First-principles data

| Compound | Symmetry | Functional | Remark | Result | measured |
|---|---|---|---|---|---|
| PrScO3 | Pnma | RPBE | - | electronic permittivity 4.89 | - |
| brunogeierite (iron orthogermanate) | - | DFT (r2SCAN) | - | lattice constant a 8.387 Å | a = 8.411 Å (spinel) |
| calcite-type iron carbonate | - | r2SCAN, under hydrostatic pressure | - | bulk modulus 119 GPa | bulk modulus 123.7 GPa (siderite, isotropic polycrystal average) |
| cubic perovskite cesium calcium chloride | - | PBE+D3 | - | volume 31.4 Å³ per atom | - |
| C15 LaRu2 | Fd-3m | revPBE+D3 | - | volume 18.2 Å³ per atom | volume 19.49 Å³/atom (diffraction) |
| B2 rhodium aluminide | Pm3̄m, no. 221 | PET-MAD (a learned potential that was trained on r2SCAN), at its own relaxed structure and not DFT's | - | formation energy -1.17 eV per atom | formation enthalpy -212.7 kJ/mol (powder, direct synthesis calorimetry) |
| RbTiO(AsO4) | Pna21 | HSEsol | - | static dielectric constant 16.8 | - |
| rock-salt barium oxide | Fm3̄m, no. 225 | DFT (r2SCAN) | - | cohesive energy 5.19 eV per atom | cohesive energy 233.3 kcal/mol, or 5.058 eV per atom (experimental atomization energy per formula unit) |
| Lu5 Sn3 | P6₃/mcm, no. 193 | r2SCANh | - | formation energy -0.77 eV per atom | - |
| monoclinic sodium nickel oxide | - | BEEF-vdW | - | volume 10.4 Å³ per atom | volume 9.98 Å³/atom (diffraction) |
| Sr2YNbO6 | P21/c | r2SCANh | - | formation energy -3.40 eV per atom | - |
| CsCl-type cesium bromide | Pm3̄m, no. 221 | DFT (LDA) | - | highest phonon at Γ with LO-TO splitting 118 cm⁻¹; LO phonon at Γ 118 cm⁻¹ | zone-centre LO phonon 112 cm⁻¹ (infrared reflectivity oscillator fit) |
| rock-salt niobium carbide | Fm3̄m, no. 225 | revTPSS | the same as without the splitting, since it is a metal in revTPSS | highest phonon at Γ with LO-TO splitting 547 cm⁻¹ | - |
| NaB3O5 | P21/c | rev-vdW-DF2 | - | volume 11.1 Å³ per atom | volume 11.12 Å³/atom (diffraction) |
| Heusler Rh₂CuSn | Fm3̄m, no. 225 | r2SCANh | - | formation energy -0.46 eV per atom | - |
| CsCl-type TiRu | - | DFT (r2SCAN) | - | volume 14.5 Å³ per atom | volume 14.47 Å³/atom (diffraction) |